Simulation summary

Formula & Symmetry & Case & Theory & Remark & Result & lab value \\
\hline
orthorhombic CoPt2Ni & Pmmm, #47 & - & PET-OMat-S (machine-learned potential) & - & E_form -0.10 eV per atom & - \\
Al & Fm-3m & (110) surface, 11.4 Å film & vdW-DF-cx & - & electron work function 3.97 eV & work function 4.28 eV (fcc, (110) face) \\
trigonal Ge2SiC & P3m1, #156 & (11-20) face, 3.5 Å thick & r2SCAN & - & conduction band minimum below the vacuum level 4.40 eV & - \\
rhombohedral K4ZnP2 & R-3m, #166 & (11-20) face, 13.9 Å thick & HSE06@PBE & - & VBM depth below vacuum 3.23 eV & - \\
MoIr & R-3m & neutral Ir vacancy, 32-atom cell, Ir-rich & PBE & doubtful: it includes the strain energy of another functional's geometry & formation enthalpy 3.08 eV & - \\
monoclinic Mo3Se5Te & Cm, #8 & two-dimensional (2D) nanosheet, 1-layer & HSE06@PBE & doubtful & VBM depth below vacuum 5.15 eV & - \\
rock-salt indium nitride & Fm-3m, #225 & (001) face, 9.3 Å thick & rev-vdW-DF2 & doubtful & N(E) within ~0.2 eV of EF 0.069 states/eV per atom & - \\
monoclinic HfTi2N3 & P2/m, #10 & C substitutional on N (site 2 of 4), 16.7% C substitution & WC & - & N(E) within ~0.4 eV of EF 0.393 states/eV per atom & - \\
tetragonal ordered W0.5Mo0.5Si2 & P4/mmm, #123 & neutral Mo vacancy defect, 24-site supercell & PBE & - & N(E) within ~0.4 eV of EF 0.187 states/eV per atom & - \\
rock-salt tantalum carbide & - & P substitutional on C, substitution level 1/16 & PBEsol & - & N(E) within ~0.4 eV of EF 0.299 states/eV per atom & - \\
orthorhombic TiNbGa2 & Pmmm, #47 & (110) face, 11.4 Å thick & r2SCAN & doubtful: it includes the strain energy of another functional's geometry & surface energy σ 1.67 J m-2 & - \\
β-Ge3N4 & P63/m & (0001) surface, 6.2 Å film & HSE06@PBE & - & VBM depth below vacuum 7.01 eV & - \\
orthorhombic HfWO5 & Pmma, #51 & neutral native O interstitial, 28-site supercell & PBE & - & displacement d_max of the most displaced host atom 0.372 angstrom & - \\
hexagonal titanium (Ti) & P6/mmm, #191 & (0001) face, 7.5 Å thick & PBEsol & - & N(E) within ~0.2 eV of EF 1.615 states/eV per atom & - \\
C40 tantalum digermanide & - & (0001) face, 4.5 Å thick & PBEsol & - & surface energy σ 1.82 J m-2 & - \\
Cd2Zn2SnGeO8 & Pmm2 & - & PBEsol & - & effective mass of electrons 0.16 m_0 & - \\